Calculated properties

crystal & symmetry & system & expt. & method & remark & volume [Å³ per atom] \\
\hline
NbPd$_{2}$ & Immm, No. 71 & (001) biaxial strain, ε = -1.2% & - & GGA-PBEsol & - & 15.0 \\
Sc3PtGaAl2SnGe & Ima2 & - & - & HSE & - & 18.5 \\
AgCuAl$_{2}$S$_{4}$ & I-42m, No. 121 & at a pressure of 20 GPa & - & SOGGA & - & 16.3 \\
Ag$_{3}$Pd$_{3}$InSb & Imm2, No. 44 & (010) biaxial strain, ε = -2.4% & - & GGA-PBEsol & - & 16.6 \\
Ba$_{3}$PbO$_{5}$ & P-43m, No. 215 & - & - & MS2 & - & 21.3 \\
NOCl & Pnma, No. 62 & at a pressure of 2 GPa & - & r2SCAN+D3(BJ) & - & 16.1 \\
Al$_{4}$GaP$_{3}$As$_{2}$ & Cm, No. 8 & - & - & GGA-PBEsol & - & 21.3 \\
Cu2HgSnTe4 & I-42m & -1.2% uniaxial strain along [001] & - & r²SCAN & - & 30.2 \\
TiLaP2 & R-3m & - & - & r²SCAN & - & 20.7 \\
orthorhombic CaZrO3 & Pnma & +0.8% uniaxial strain along [010] & unstrained CaZrO3 (Pnma): volume 12.87 Å³/atom (diffraction) & PET-OMAD-S (machine-learned potential) & - & 12.8 \\
Ga2Al2NP3 & Cm & +1% biaxial strain in the (100) plane & - & HSE & - & 17.8 \\
C$_{5}$As$_{4}$ & R3c, No. 161 & - & - & r2SCAN+D4 & - & 22.7 \\
RuCoCu$_{2}$Al$_{6}$ & P3m1, No. 156 & - & - & PET-OMat-S (machine-learned potential) & - & 14.8 \\
Fe$_{4}$Ni$_{3}$ & I4/mmm, No. 139 & uniaxially strained by -2.4% along [001] & - & PET-OMat-S (machine-learned potential) & - & 11.2 \\
B-Ta$_{2}$O$_{5}$ & - & (100) biaxial strain, ε = +1% & unstrained Ta2O5 (Pmmm): volume 12.73 Å³/atom (diffraction) & r²SCAN & - & 12.2 \\
SnGe$_{4}$Te$_{5}$ & C2/m, No. 12 & - & - & GGA-PBEsol & - & 26.6 \\
hexagonal Y$_{2}$O$_{3}$ & P-3m1, No. 164 & uniaxially strained by -2% along [11-20] & unstrained Y2O3 (Ia-3): volume 14.87 Å³/atom (diffraction) & r²SCAN & - & 13.5 \\
RuPd$_{2}$NiSi$_{4}$ & Pm, No. 6 & - & - & SevenNet-l3i5 (machine-learned potential) & - & 14.1 \\
β-BiI & - & - & volume 39.78 Å³/atom (diffraction) & LDA & - & 36.7 \\
GeBr$_{4}$ & C2/c, No. 15 & at a pressure of 8 GPa & GeBr4 (P21/c) at ambient pressure: volume 34.68 Å³/atom (93 K, diffraction) & PBEsol+D3 & - & 23.2 \\
B19 VPt & - & at a pressure of 10 GPa & VPt (P4/mmm) at ambient pressure: volume 14.08 Å³/atom (diffraction) & MEAM (force field) & - & 13.5 \\
CdAlF5 & Immm & - & - & r²SCAN & - & 13.1 \\
Sb$_{4}$TeSe$_{3}$Cl$_{4}$ & P3m1, No. 156 & (0001) biaxial strain, ε = -0.8% & - & BEEF-vdW & - & 32.1 \\
Pb2ZnSSe2 & I4mm & - & - & PET-OMAD-S (machine-learned potential) & - & 24.4 \\
SnPt$_{3}$Te$_{8}$ & P2/m, No. 10 & - & - & MACE-MPA-0 (machine-learned potential) & - & 27.3 \\
CaFeNiSi$_{2}$ & I-4m2, No. 119 & (001) biaxial strain, ε = -1% & - & MACE-MPA-0 (machine-learned potential) & - & 15.2 \\
rutile TaO2 & P42/mnm & +2.25% uniaxial strain along [100] & unstrained TaO2 (I41/a): volume 11.31 Å³/atom (diffraction) & PET-MAD-S 1.6 (machine-learned potential) & - & 11.7 \\
BaCo$_{6}$As$_{2}$ & P4/mmm, No. 123 & (001) biaxial strain, ε = +1.6% & - & SevenNet-0 (machine-learned potential) & - & 15.7 \\
BaSrGa$_{2}$ & P2/m, No. 10 & ordered, space group P-1, 56% unlike pairs & - & r²SCAN & doubtful: the cells may differ in a second way, such as a distortion that only some of them made, so their differences needn't come from the stated change & 36.9 \\
PbGeSi$_{4}$N$_{8}$ & I-4, No. 82 & - & - & rSCAN & - & 11.0 \\
Sc$_{4}$InSnC$_{2}$ & P-6m2, No. 187 & - & - & PET-OMAD-S (machine-learned potential) & - & 17.9 \\
Ba2In2O5 & C2/m & - & Ba2In2O5 (Ima2): volume 16.97 Å³/atom (diffraction) & MACE-MPA-0 (machine-learned potential) & - & 18.2 \\